| Compound | Symmetry | System | Functional | Remark | Result | observed |
|---|---|---|---|---|---|---|
| SeSnTe | P3m1 | 3/3 SL | optPBE-vdW | - | average volume per atom 30.7 Å^3/atom | - |
| Zr2Co | I4/mmm | - | MACE-MPA-0 (machine-learned potential) | - | second-order elastic constant C44 37.20 GPa; highest Γ-point phonon frequency of the simulation cell 192.7 cm⁻¹; polycrystalline Poisson's ratio ν (Hill average) 0.369; longitudinal sound velocity vl (polycrystalline) 4.874 km s⁻¹; polycrystalline shear wave velocity 2.219 km s⁻¹; θD from elastic constants 281.2 K | Zr2Co (I4/mcm): Debye temperature = 260 K (polycrystal, calorimetric, T^3 term of low-temperature specific heat at 9 T); Zr2Co (tetragonal CuAl2-type, I4/mcm): transverse speed of sound = 1.736 km/s (300 K, ultrasonic sound velocity) |
| TaS2 (tantalum disulfide) | R-3m | - | r2SCAN+D3(BJ) | - | electronic DOS in a window of about ±0.4 eV centered on the Fermi energy 0.458 states/eV per atom | - |
| HfMn4Zn | F-43m | - | SevenNet-l3i5 (machine-learned potential) | - | longitudinal sound velocity vl (polycrystalline) 4.452 km s⁻¹; polycrystalline shear wave velocity 2.275 km s⁻¹; θD from elastic constants 322.9 K | - |
| MnTi2 | I4/mmm | - | RPA@r2SCAN | - | E_form -0.12 eV/atom | - |
| MgPt2In | P4/mmm | - | LDA | doubtful: it includes the strain energy of another functional's geometry | E_form -0.68 eV/atom | - |
| B2 PdAl | Pm-3m | - | SG4 | - | E_form -0.89 eV/atom | PdAl (phase not stated): formation enthalpy = -180 kJ/mol, or -0.95 eV/atom |
| IrRhV2 | Cmmm | 2/2 SL | MS1 | - | calculated band-gap energy 0.00 eV | - |
| BaBrHO | P6_3mc | - | PBEsol | - | average volume per atom 22.8 Å^3/atom | - |
| Rb2Pb2AsBi | P3m1 | - | LAK | - | E_form -0.41 eV/atom | - |
| FeZnZr2 | P4/mmm | - | MS1 | - | average volume per atom 17.5 Å^3/atom | - |
| NbS2 | P63mc | - | OFR2 | - | electronic DOS in a window of about ±0.4 eV centered on the Fermi energy 0.535 states/eV per atom | - |
| Ag2AlO4Sc | P2/m | 3/3 SL | AK13 | - | hole effective mass mh* harmonically averaged over directions 1.536 m_0 | - |
| Co2CuNi2PtSi6 | Pc | 2/2 SL | PET-OMat-S (machine-learned potential) | - | bulk modulus B 159 GPa | - |
| AgSeTl | P4/nmm | - | MS2 | - | average volume per atom 24.7 Å^3/atom | AgSeTl (Pnma): volume = 25.11 Å³/atom (diffraction) |
| PbPt5 | Cmmm | - | HSE06 | - | calculated band-gap energy 0.00 eV | - |
| AsCuSiTe | R3m | - | OFR2 | - | electronic DOS in a window of about ±0.4 eV centered on the Fermi energy 0.292 states/eV per atom | - |
| ordered Ba0.5Sr0.5At2 | P-3m1 | 1/1 SL | PET-MAD-S 1.6+D3(BJ) (machine-learned potential) | - | average volume per atom 51.2 Å^3/atom | - |
| CoFe2Ni4Pd | P4/mmm | 1/1 SL | r²SCAN | - | average volume per atom 11.5 Å^3/atom | - |
| ordered LaPd2SbAs0.5P0.5 | P2_1/m | 2/2 SL | PET-OMat-S (machine-learned potential) | - | bulk modulus B 100 GPa | - |
| rock-salt InP | Fm-3m | - | PBEsol | - | electronic DOS in a window of about ±0.4 eV centered on the Fermi energy 0.483 states/eV per atom; Voigt–Reuss–Hill shear modulus 38.69 GPa; isotropic Young's modulus in the Voigt–Reuss–Hill (VRH) scheme 100.8 GPa; second-order elastic constant C11 170.8 GPa; second-order elastic constant C12 41.98 GPa; second-order elastic constant C44 27.16 GPa | InP (F-43m): shear modulus = 34.3 GPa (isotropic average of measured elastic constants), Young's modulus = 89 GPa |
| GeSiY | P6/mmm | 4/4 SL | HSE12s | - | average volume per atom 20.4 Å^3/atom | - |
| Cu3Ti2 | I4/mmm | - | MACE-MPA-0 (machine-learned potential) | - | E_form -0.06 eV/atom | formation enthalpy = -46.8 kJ/mol, or -0.09701 eV/atom (calorimetry) |
| WNiRh | C2/m | 2 + 2 superlattice | PBEsol+DMFT | - | calculated band-gap energy 0.00 eV | - |
| CoCrCuIn | P4/nmm | 1/1 SL | WC | - | electronic DOS in a window of about ±0.4 eV centered on the Fermi energy 0.907 states/eV per atom; spin polarisation near the Fermi level 47.07 %; maximum spin magnetic moment on a single atom 2.341 μ_B; MAE per atom (> 0 for easy axis) 0.081 meV per atom; magnetocrystalline anisotropy energy density (positive for an easy axis) 0.960 MJ/m³; mL (most magnetic element) -0.018 μ_B | - |
| CeCu2LaSi2 | P-3m1 | 1/1 SL | optB88-vdW | - | electronic DOS in a window of about ±0.4 eV centered on the Fermi energy 1.578 states/eV per atom; spin polarisation near the Fermi level 37.42 %; maximum spin magnetic moment on a single atom 0.527 μ_B | - |
| MnIrPt2 | P4/mmm | - | r²SCAN | not the ground state | net magnetic moment μ 0.99 μ_B/atom | - |
| ordered Os4Al0.5Ga0.5 | P4/m | 1/1 SL | r2SCAN+rVV10 | - | electronic DOS in a window of about ±0.4 eV centered on the Fermi energy 0.916 states/eV per atom | - |
| ordered RuSi0.5Ge0.5 | Fm-3m | 1/1 SL | EV93 | - | electronic DOS in a window of about ±0.4 eV centered on the Fermi energy 0.179 states/eV per atom | - |
| ordered Ba0.5Ca0.5CuAs0.5Sb0.5 | Pmm2 | 2/2 SL | PBEsol | - | average volume per atom 23.8 Å^3/atom | - |
| LaYIr2As2 | Pmm2 | 2 + 2 superlattice | PET-MAD-S 1.6 (machine-learned potential) | - | Voigt–Reuss–Hill shear modulus 25.17 GPa; isotropic Young's modulus in the Voigt–Reuss–Hill (VRH) scheme 70.84 GPa; polycrystalline Poisson's ratio ν (Hill average) 0.407; longitudinal sound velocity vl (polycrystalline) 4.016 km s⁻¹; polycrystalline shear wave velocity 1.589 km s⁻¹; θD from elastic constants 193.8 K | - |
| FeRhZr4 | I422 | - | LAK | - | electronic DOS in a window of about ±0.4 eV centered on the Fermi energy 0.922 states/eV per atom | - |